DFT results

r²SCAN+rVV10 predicts that TiSnPtSe$_6$ [P312] has an a-axis length of 6.395 Å, a lattice parameter c of 6.155 Å, a volumetric mass density of 6.364 g/cc, a mean NN distance of 2.550 Å, a shortest Sn nearest-neighbour distance of 2.693 Å and a d$_{max}$ from Sn to its first coordination shell of 2.693 Å. PET-MAD-S 1.6 (machine-learned potential) gives ZrNbZn [I4mm] a B$_0$ of 105 GPa. DFT-PBEsol gives MgPb$_2$S$_2$Se [Immm] a volume of 23.8 Å³ per atom. HISS gives LaRu$_2$SiAs [I4mm] (biaxial ε$_∥$ = -1%, (001) plane) a density of states within about 0.2 eV of the Fermi energy of 0.319 states/eV per atom, an elastic strain energy of 3.995 meV per atom and a half-trace of the in-plane stress tensor (compression negative) of -3.590 GPa. HISS gives In$_4$NPAs$_2$ [R3m] (ε_[1$\bar{1}$00] = -1%, uniaxial) a calculated electronic band gap of 0.00 eV. BEEF-vdW predicts that YNiSiN [P4/nmm] has a density of states within about 0.2 eV of the Fermi energy of 0.391 states/eV per atom. PBEsol+D3 gives InZnGaAl$_2$ [I4mm] a calculated electronic band gap of 0.00 eV. DFT-HSE06 gives HfScCo [Ima2] a calculated electronic band gap of 0.00 eV. DFT-PBEsol gives Zr$_2$VRh [P4/mmm] (keeping the Ta$_2$VRh lattice) (remark: without LO-TO splitting) a highest optical phonon frequency at Γ of 268 cm^-1. MS2 predicts that Al$_3$P$_2$As [P3m1] has an electron band mass of 0.33 m₀. DFT-r2SCAN predicts that ordered Sn$_{0.5}$Si$_{0.5}$O$_2$ [Cmmm] (external pressure of 15 GPa) has a volume of 9.4 Å³ per atom. optB88-vdW predicts that Li$_4$ZrS$_4$ [I$\bar{4}$2m] (remark: without LO-TO splitting) has a highest optical phonon frequency at Γ of 458 cm^-1. DFT-r2SCAN gives Cd2Pb2S3Se [Pmm2] (remark: doubtful) an electron band mass of 0.48 m₀. DFT-PBEsol predicts that InSbV$_2$O$_8$ [P2] has an electron band mass of 1.58 m₀. In the lab, unstrained ZnTe (F-43m) shows a thermal conductivity of 0.18 W/(cm K), or 18 W/(m K) (300 K, lattice part) and a thermal conductivity of 18 W/(m K) (300 K). In the lab, unstrained ZnTe (cubic, F-43m) shows a thermal conductivity of 0.18 W/(cm K) (300 K). DFT-PBEsol predicts that ZnTe (zinc telluride) (biaxial ε$_∥$ = -1%, (001) plane) has a lowest zone-center optical phonon frequency (negative if imaginary) of 183.5 cm^-1, a lattice thermal conductivity (κ$_{xx}$ + κ$_{yy}$ + κ$_{zz}$)/3 at 300 K of 22.21 W m⁻¹ K⁻¹, a lattice thermal conductivity perpendicular to the c axis at 300 K of 22.10 W m⁻¹ K⁻¹, a c-axis phonon thermal conductivity κ$_{ph}$ at T = 300 K of 22.45 W m⁻¹ K⁻¹ and an average lattice thermal conductivity of the isotopically pure crystal at 300 K of 23.46 W m⁻¹ K⁻¹. DFT (LDA) gives MgCuIn [F$\bar{4}$3m] a density of states within about 0.2 eV of the Fermi energy of 0.382 states/eV per atom, an average electron speed at the Fermi level of 10.96 10⁵ m/s, a VRH shear modulus G of 29.34 GPa, a Young's modulus (Voigt–Reuss–Hill average) of 77.55 GPa, a single-crystal elastic constant C11 of 116.1 GPa and a single-crystal elastic constant C12 of 50.57 GPa. PET-OMat-S (machine-learned potential) predicts that Cd$_5$HgSTe$_5$ [P3m1] (remark: without LO-TO splitting) has a highest optical phonon frequency at Γ of 251 cm^-1. DFT-HSE06 predicts that In$_3$GaN$_2$As$_2$ [Cm] has a volume of 19.8 Å³ per atom. DFT-PBEsol gives ZnIn$_3$AsS$_4$ [P1] a lowest zone-center optical phonon frequency (negative if imaginary) of 65.91 cm^-1. QSGW gives InAl$_2$AsP$_2$ [P3m1] a calculated minimum direct energy gap of 2.886 eV. DFT-HSE06 predicts that RbGeSbBr$_6$ [P312] (ε_[0001] = -1%, uniaxial) has a calculated minimum direct energy gap of 3.450 eV. PET-MAD-S 1.6 (machine-learned potential) predicts that Mg$_4$Hg$_2$Se$_4$TeS [Cm] has a B$_0$ of 46 GPa. DFT-PBEsol gives NaInZrF$_6$ [P312] (keeping the NaInTiF$_6$ lattice) (remark: without LO-TO splitting) a highest optical phonon frequency at Γ of 568 cm^-1. PET-MAD-S 1.6 (machine-learned potential) gives InSc2Zr [P4/mmm] (remark: without LO-TO splitting) a highest optical phonon frequency at Γ of 192 cm^-1.